NbZr2TiN2 (Amm2, #38), same cell size and shape as HfZr2TiN2
functional: LDA
electronic DOS in a window of about ±0.2 eV centered on the Fermi energy: 0.482 states/eV per atom

LiCd2GaS4 (I-42m, #121)
functional: PBEsol
cell volume per atom: 22.2 Å³ per atom

ordered PbSnS0.5Se1.5 (Pmm2, #25), uniaxially strained by +0.75% along [010]
functional: PET-OMat-S (machine-learned potential)
wavenumber of the lowest-lying optical phonon at the Brillouin zone centre (negative if imaginary): -94.35 cm-1

Ba2CdO3 (Immm)
functional: SCAN+rVV10
remark: doubtful
hole effective mass mh* harmonically averaged over directions: 0.997 mₑ

MgTl2Se4 (P-42m)
functional: PET-OMAD-S (machine-learned potential)
cell volume per atom: 28.6 Å³ per atom

lithium triniobate (Cm, #8), 2 GPa
functional: r²SCAN
wavenumber of the lowest-lying optical phonon at the Brillouin zone centre (negative if imaginary): 73.92 cm-1
ε∞ (isotropic average): 4.527
zero-frequency electronic refractive index (directional average): 2.128

ordered Sc0.5Al0.5N (P4/mmm, #123), +1.2% (001) biaxial strain
functional: PET-MAD-S 1.6+D3(BJ) (machine-learned potential)
strain-induced change in total energy: 4.098 meV/atom
average in-plane stress (σxx + σyy)/2 (tensile > 0): 5.379 GPa

ordered Si0.5Sn0.5 (P6_3mc, #186)
functional: r²SCAN
calculated band gap: 0.60 eV

V2W (I4/mmm, #139), same cell size and shape as Nb2W
functional: rev-vdW-DF2
electronic DOS in a window of about ±0.2 eV centered on the Fermi energy: 1.547 states/eV per atom
average Fermi velocity: 2.999 10⁵ m/s

InB4NAs4 (R3m, #160)
functional: HSE06
calculated lowest direct band-gap energy E_dir: 1.002 eV

ordered LuTe0.5S0.5 (R-3m, #166)
functional: r2SCAN+rVV10+SOC
electronic DOS in a window of about ±0.2 eV centered on the Fermi energy: 0.318 states/eV per atom
average Fermi velocity: 3.874 10⁵ m/s

Sb4Se3 (Pnma), at 1.5 GPa
functional: rVV10
remark: without LO-TO splitting
maximum zone-center phonon frequency (no LO-TO splitting): 190 cm-1

InAl3P3As (Pmm2)
functional: SCAN
calculated band gap: 1.69 eV

L12 lanthanum tristannide (Pm-3m, #221)
functional: r²SCAN
remark: doubtful
EPC constant λ: 1.188
300 K electron mean free path: 3.913 nm
expt.: electron–phonon coupling constant 0.8 (by McMillan's formula, experimental value quoted from Toxen et al.)

Sn3TiS2Se3 (P3m1, #156)
functional: HSE06
electronic DOS in a window of about ±0.2 eV centered on the Fermi energy: 0.179 states/eV per atom

TiAl2 (Cmmm)
functional: r²SCAN
electronic DOS in a window of about ±0.2 eV centered on the Fermi energy: 0.404 states/eV per atom